Compound  Space group  Functional  Calculated lowest direct bandgap [eV]  lab value
CaO11Ta4  P6322, hexagonal  r2SCAN meta-GGA  4.14  band gap 4.4 eV (powder)
KNb3O8  Cmcm, orthorhombic  r2SCAN+D3  3.24  -